First-principles data

D019 SnFe₃ (P6₃/mmc) was studied in HISS, where its DOS near E_F (about ±0.2 eV) equals 0.252 states/eV per atom, its DOS spin polarization near E_F equals -10.15 % and its maximum local spin moment equals 3.131 μ_B. When it is measured, the ordered moment is 2.2 μB (for Fe, saturation magnetisation). Within r2SCAN+SOC, the Pt-Rh compound PtRh (Pmmn) is found to have a DOS near E_F (about ±0.2 eV) of 1.577 states/eV per atom. TaPt2 (Immm) was studied in PBEsol, where its DOS near E_F (about ±0.2 eV) equals 0.507 states/eV per atom and its average electron speed at the Fermi level equals 6.220 10⁵ m/s. Within SG4, the Ti-Mo compound TiMo (I4/mmm) (on the lattice of TiNb) is found to have a DOS near E_F (about ±0.2 eV) of 1.478 states/eV per atom. Y₂AsO₂ (I4/mmm) was studied in optB88-vdW, where its DOS near E_F (about ±0.2 eV) equals 0.165 states/eV per atom. Within r2SCAN, the Zr-Ti-Mo compound ZrTiMo (I4mm) is found to have a DOS near E_F (about ±0.2 eV) of 1.374 states/eV per atom, an average electron speed at the Fermi level of 2.619 10⁵ m/s, a ħω_p (directional average) of 4.185 eV, a ħω_p,ab of 4.594 eV, a c-axis unscreened plasma energy of 3.214 eV and a product of resistivity and electron mean free path, averaged over directions of 8.332 10⁻¹⁶ Ω m². the Rh-Ni-In compound Rh₂NiIn₄ (I4/mmm) was studied in optB86b-vdW, where its DOS near E_F (about ±0.2 eV) equals 0.543 states/eV per atom. tetragonal Fe₂B (I4/mcm) (at 8 GPa) was studied in r2SCAN, where its DOS near E_F (about ±0.2 eV) equals 0.476 states/eV per atom, its DOS spin polarization near E_F equals -46.04 % and its maximum local spin moment equals 2.440 μ_B. Experimentally, Fe2B (tetragonal CuAl2-type, I4/mcm) at ambient pressure has an ordered moment of 1.9 μB (for Fe). Within LDA, In₃SeS (P2/m) is found to have a DOS near E_F (about ±0.2 eV) of 0.282 states/eV per atom. Mg3Pd2In (P4/mmm) was studied in r2SCAN+SOC, where its DOS near E_F (about ±0.2 eV) equals 0.331 states/eV per atom. Ba2ScO3 (Immm) (+1.5% uniaxial strain along [001], other dimensions held) was studied in PBEsol, where its DOS near E_F (about ±0.2 eV) equals 0.137 states/eV per atom, its elastic strain energy equals 2.024 meV per atom and its applied uniaxial stress (σ > 0 for tension) equals 2.321 GPa. BaCu2Al3 (P6/mmm) was studied in PBEsol, where its DOS near E_F (about ±0.2 eV) equals 0.383 states/eV per atom, its isotropic shear modulus μ (Hill approximation) equals 44.22 GPa, its E_Hill equals 111.2 GPa, its second-order elastic constant C11 equals 119.7 GPa, its second-order elastic constant C12 equals 48.88 GPa and its second-order elastic constant C13 equals 52.03 GPa.